First-principles data

tetragonal CrVCN (P4/mmm, tetragonal), at the lattice parameters of CrTiCN | GGA-PBEsol | mean distance to the nearest neighbour: 2.052 Å | mean distance from the V site to its 6 nearest neighbours: 2.071 Å
Cd3Hg3S5Se (P3m1), -3% biaxial strain in the (0001) plane, other dimensions held | r²SCAN | mean distance to the nearest neighbour: 2.515 Å | shortest distance from S to its first shell of neighbours: 2.496 Å | longest distance from S to its first shell of neighbours: 2.526 Å
Ti2NiSi6 (Immm), on the lattice of Co2NiSi6 | GGA-PBEsol | mean distance to the nearest neighbour: 2.216 Å | mean distance from the Ti site to its 8 nearest neighbours: 2.413 Å
Hg2Cd2S3Se (P3m1), -1.5% biaxial strain in the (11-20) plane, other dimensions held | r²SCAN | mean distance to the nearest neighbour: 2.548 Å | shortest distance from S to its first shell of neighbours: 2.534 Å | longest distance from S to its first shell of neighbours: 2.558 Å
BaSrIrO4 (I4mm), -3% biaxial strain in the (001) plane, other dimensions held | GGA-PBEsol | mean distance to the nearest neighbour: 2.133 Å | shortest distance from Ba to its first shell of neighbours: 2.518 Å | longest distance from Ba to its first shell of neighbours: 2.840 Å
hexagonal YVSe₄ (P-6m2, hexagonal), at the lattice parameters of BiVSe₄ | PBE+D3(BJ) | mean distance to the nearest neighbour: 2.677 Å | mean distance from the Y site to its 6 nearest neighbours: 2.807 Å
trigonal WMoN₂ (P-3m1, trigonal), +2.4% biaxial strain parallel to (10-10), zero out-of-plane strain | GGA-PBE | mean distance to the nearest neighbour: 2.217 Å | shortest distance from Mo to its first shell of neighbours: 2.230 Å | longest distance from Mo to its first shell of neighbours: 2.237 Å
tetragonal Hf₂GeSiSe₂ (P-4m2, tetragonal), at the lattice parameters of Hf₂GeSiTe₂ | GGA-PBEsol | mean distance to the nearest neighbour: 2.750 Å | mean distance from the Se site to its 4 nearest neighbours: 2.822 Å
monoclinic Y₂In₃BN₆ (Cm, monoclinic), at the lattice parameters of Sc₂In₃BN₆ | GGA-PBE | mean distance to the nearest neighbour: 1.959 Å | mean distance from the Y site to its 4 nearest neighbours: 2.215 Å
trigonal Zr₂S₃Se (P3m1, trigonal), at the lattice parameters of Sn₂S₃Se | rev-vdW-DF2 | mean distance to the nearest neighbour: 2.596 Å | mean distance from the Zr site to its 6 nearest neighbours: 2.608 Å
orthorhombic WTiO₄ (Cmmm, orthorhombic), applied [010]–[100] shear of +4.5% | GGA-PBEsol | mean distance to the nearest neighbour: 1.970 Å | shortest distance from W to its first shell of neighbours: 1.954 Å | longest distance from W to its first shell of neighbours: 2.014 Å
ZrTi₂SnS₈, nanosheet, both in-plane lattice constants changed by +4% | GGA-PBEsol | mean distance to the nearest neighbour: 2.459 Å | height between the outermost atoms: 3.045 Å | shortest distance from Ti to its first shell of neighbours: 2.349 Å | longest distance from Ti to its first shell of neighbours: 2.582 Å
hexagonal Zr₄CdAlC₂ (P-6m2, hexagonal), +1.5% biaxial strain parallel to (0001), zero out-of-plane strain | GGA-PBE | mean distance to the nearest neighbour: 2.523 Å | shortest distance from Cd to its first shell of neighbours: 3.249 Å | longest distance from Cd to its first shell of neighbours: 3.371 Å
trigonal Al₂AsSb (P3m1, trigonal), ε = +2% along [1-100], all other strain components zero | LDA | mean distance to the nearest neighbour: 2.528 Å | shortest distance from As to its first shell of neighbours: 2.467 Å | longest distance from As to its first shell of neighbours: 2.542 Å
tetragonal tantalum arsenide (I4₁md, tetragonal), +3% biaxial strain parallel to (110), zero out-of-plane strain | GGA-PBEsol | mean distance to the nearest neighbour: 2.622 Å | shortest distance from As to its first shell of neighbours: 2.622 Å | longest distance from As to its first shell of neighbours: 2.690 Å
rhombohedral HgZn₄S₅ (R3m, rhombohedral), applied [0001]–[11-20] shear of +1.2% | GGA-PBEsol | mean distance to the nearest neighbour: 2.336 Å | shortest distance from S to its first shell of neighbours: 2.304 Å | longest distance from S to its first shell of neighbours: 2.503 Å
HfTiS6, sheet, +1% biaxial strain in its plane | GGA-PBEsol | mean distance to the nearest neighbour: 2.297 Å | height between the outermost atoms: 5.705 Å | shortest distance from Ti to its first shell of neighbours: 2.486 Å | longest distance from Ti to its first shell of neighbours: 2.647 Å
SnGeSe₄, nanosheet, both in-plane lattice constants changed by -1.2% | GGA-PBEsol | mean distance to the nearest neighbour: 2.578 Å | height between the outermost atoms: 3.151 Å | shortest distance from Ge to its first shell of neighbours: 2.552 Å | longest distance from Ge to its first shell of neighbours: 2.573 Å
TiAu (Pm-3m), on the lattice of TiPt | GGA-PBEsol | mean distance to the nearest neighbour: 2.718 Å | mean distance from the Au site to its 8 nearest neighbours: 2.718 Å
gallium(III) nitride, +3.6% biaxial strain parallel to (11-20), zero out-of-plane strain | GGA-PBEsol | mean distance to the nearest neighbour: 1.982 Å | shortest distance from Ga to its first shell of neighbours: 1.982 Å | longest distance from Ga to its first shell of neighbours: 2.013 Å
trigonal In₂Ga₂S₃Se (P3m1, trigonal), +1.5% biaxial strain parallel to (0001), zero out-of-plane strain | PBE+D3(BJ) | mean distance to the nearest neighbour: 2.491 Å | shortest distance from Ga to its first shell of neighbours: 2.412 Å | longest distance from Ga to its first shell of neighbours: 2.461 Å
Cs4GaVAs4 (I222), -3.6% biaxial strain in the (010) plane, other dimensions held | GGA-PBEsol | mean distance to the nearest neighbour: 2.766 Å | shortest distance from As to its first shell of neighbours: 2.360 Å | longest distance from As to its first shell of neighbours: 2.465 Å
Sn₂SeS₃, nanosheet, both in-plane lattice constants changed by +1.5% | GGA-PBE | mean distance to the nearest neighbour: 2.641 Å | height between the outermost atoms: 3.248 Å | shortest distance from S to its first shell of neighbours: 2.623 Å | longest distance from S to its first shell of neighbours: 2.630 Å
tetragonal tungsten digermanide (I4/mmm, tetragonal), applied [100]–[001] shear of +4.5% | GGA-PBEsol | mean distance to the nearest neighbour: 2.656 Å | shortest distance from Ge to its first shell of neighbours: 2.656 Å | longest distance from Ge to its first shell of neighbours: 2.779 Å
monoclinic SnSi₂CGe₂ (Cm, monoclinic), +2.4% biaxial strain parallel to (001), zero out-of-plane strain | r²SCAN | mean distance to the nearest neighbour: 2.173 Å | shortest distance from Si to its first shell of neighbours: 1.916 Å | longest distance from Si to its first shell of neighbours: 2.123 Å
SrAu5 (P6/mmm) | GGA-PBEsol (remark: doubtful) | mean distance to the nearest neighbour: 2.868 Å | lattice constant c: 4.590 Å | mean distance from the Au site to its first shell of neighbours: 2.801 Å [measured: a = 5.627, c = 4.616 Å (diffraction)]
trigonal NbCrN₂ (P3m1, trigonal), at the lattice parameters of NbVN₂ | GGA-PBEsol | mean distance to the nearest neighbour: 1.922 Å | mean distance from the Cr site to its 4 nearest neighbours: 1.882 Å
cubic Mg₂PdAl (F-43m, cubic), at the lattice parameters of Li₂PdAl | GGA-PBEsol | mean distance to the nearest neighbour: 2.614 Å | mean distance from the Mg site to its 8 nearest neighbours: 2.614 Å
InGaAlP3 (P3m1), on the lattice of InGaAlAs3 | GGA-PBEsol | mean distance to the nearest neighbour: 2.490 Å | mean distance from the P site to its 4 nearest neighbours: 2.519 Å
W4MoN5 (P-6m2), +3% uniaxial strain along [0001], other dimensions held | GGA-PBEsol | mean distance to the nearest neighbour: 2.195 Å | shortest distance from N to its first shell of neighbours: 2.160 Å | longest distance from N to its first shell of neighbours: 2.259 Å
trigonal CdZnSSe (P3m1, trigonal), -3% biaxial strain parallel to (0001), zero out-of-plane strain | GGA-PBEsol | mean distance to the nearest neighbour: 2.411 Å | shortest distance from Zn to its first shell of neighbours: 2.295 Å | longest distance from Zn to its first shell of neighbours: 2.397 Å
chalcopyrite copper gallium selenide, +3% biaxial strain parallel to (001), zero out-of-plane strain | GGA-PBE | mean distance to the nearest neighbour: 2.500 Å | shortest distance from Ga to its first shell of neighbours: 2.520 Å | longest distance from Ga to its first shell of neighbours: 2.520 Å